Computed values

compound & symmetry & case & expt. & functional & volume [Å^3/atom] \\
\hline
cubic strontium disilicide & - & - & volume 23.04 Å³/atom (diffraction) & PBEsol & 22.8 \\
Li$_2$IrReO$_6$ & R3 & -1% (0001) biaxial strain & - & SevenNet-0 (machine-learned potential) & 10.1 \\
LaCo$_2$GeSi & P4/nmm & - & - & PBE & 16.5 \\
YAl3Ga2N6 & P3m1 & - & - & PBEsol & 9.6 \\